Calculated properties

Task: estimate the DFT (LDA) result for hexagonal HfS2 (space group #186) (remark: without LO-TO splitting).
Answer: top zone-centre optical mode 332 cm⁻¹
Experimentally, HfS2 (P-3m1) has a highest zone-centre phonon of 336 cm⁻¹ (single crystal, Raman scattering).

Task: estimate the DFT (PBEsol) result for cubic SnNbBa2O6 (space group #225).
Answer: bulk modulus B 138 GPa

Task: estimate the hybrid DFT (HSE06) result for orthorhombic Mo3Co (space group #71) (+1% [001] uniaxial strain).
Answer: theoretical band-gap energy 0.0 eV

Task: estimate the PET-OMat-S (machine-learned potential) result for rhombohedral Ga2O3 (space group #160).
Answer: V/N 11 Å^3/atom
In the lab, Ga2O3 (C2/m) shows a volume of 10.44 Å³/atom (273 K, diffraction).

Q: What does rigid-ion Morse (force field) give for tetragonal ZnMgO2 (space group #123) (-1% [110] uniaxial strain)?
A: The V/N is 9 Å^3/atom.

Q: What does rVV10 give for monoclinic PdSeO3 (space group #11) (-0.8% equibiaxial strain in (001))?
A: The E_strained − E_unstrained is 0.125 meV per atom and the mean in-plane stress σ_∥ (positive = tensile) is -0.159 GPa.

Task: estimate the SCAN result for monoclinic VHfSi2O7 (space group #5).
Answer: maximum site-projected spin moment 2.642 Bohr magnetons

Task: estimate the r2SCAN+D4 result for tetragonal Zn3Be2S4Se (space group #119).
Answer: hole effective mass m_h* harmonically averaged over directions 0.445 m₀

Task: estimate the hybrid DFT (HSE06) result for hexagonal Nb4TaHfN6 (space group #187).
Answer: theoretical band-gap energy 0.0 eV

Q: What does DFT (r2SCAN) give for tetragonal Al2ZnV (space group #119)?
A: The theoretical band-gap energy is 0.0 eV.

Task: estimate the PET-OMAD-S (machine-learned potential) result for rhombohedral CdMgSeTe (space group #160).
Answer: lowest ω_opt(Γ) (< 0 if imaginary) 35.12 cm⁻¹, average κ_L at 300 K 5.387 W/m-K, in-plane (⊥ c) lattice thermal conductivity at 300 K 5.799 W/m-K, c-axis κ_lat at 300 K 4.561 W/m-K and average lattice thermal conductivity of the isotopically pure crystal at 300 K 5.502 W/m-K

Q: What does DFT (PBEsol) give for tetragonal Au4Al3Ca (space group #123)?
A: The V/N is 18 Å^3/atom.

Task: estimate the MACE-MPA-0 (machine-learned potential) result for hexagonal KGeSb (space group #186) (remark: without LO-TO splitting).
Answer: top zone-centre optical mode 186 cm⁻¹

Q: What does DFT (LDA) give for MAX-phase V2CGe (at 9 gigapascals)?
A: The V/N is 11 Å^3/atom.

Q: What does r2SCAN+D3(BJ)+SOC give for monoclinic TiHfSe4 (space group #10) (at 2 gigapascals)?
A: The V/N is 22 Å^3/atom.

Q: What does r2SCAN50 give for Al2CO (space group R-3m)?
A: The theoretical minimum direct energy gap is 4.548 eV.

Q: What does DFT (r2SCAN) give for tetragonal ZnAuPd (space group #107) ((001) plane strained biaxially by +2.25%, remaining dimensions unchanged)?
A: The average nearest-neighbor distance is 2.659 Å, the shortest Pd nearest-neighbour distance is 2.614 Å and the longest Pd bond length in the first coordination shell is 3.011 Å.

Task: estimate the DFT (LDA) result for wurtzite InP.
Answer: lowest ω_opt(Γ) (< 0 if imaginary) 50.95 cm⁻¹

Q: What does r2SCAN-L give for hexagonal VSi2?
A: The V/N is 13 Å^3/atom.
Experiment gives it a volume of 12.82 Å³/atom (diffraction).

Q: What does PET-MAD-S 1.6 (machine-learned potential) give for triclinic Zn3AgCu2Pd6 (space group #2)?
A: The VRH shear modulus G is 45.24 GPa, the VRH Young's modulus is 122.2 GPa, the highest Γ-point phonon frequency of the simulation cell is 237.8 cm⁻¹, the Pd2CuZn–Pd2AgZn mixing energy (C2/m endmembers as reference) is 6.346 meV per atom, the Hill-averaged Poisson ratio is 0.351 and the aggregate compressional wave velocity V_P is 4.347 km s⁻¹.

Task: estimate the DFT (PBEsol) result for tetragonal Bi2O2Se (space group #139) (-1.5% equibiaxial strain in (110)).
Answer: theoretical band-gap energy 0.4 eV

Q: What does hybrid DFT (HSE06) give for monoclinic SnAu2Ba2 (space group #12)?
A: The average DOS within approximately ±0.4 eV of the Fermi level is 0.282 states/eV per atom.

Task: estimate the DFT (r2SCAN) result for Ta2RhAu (space group P4/mmm).
Answer: V/N 16 Å^3/atom

Q: What does DFT (LDA) give for orthorhombic GaTaHf (space group #46)?
A: The formation energy from the elements is -0.4 eV atom⁻¹.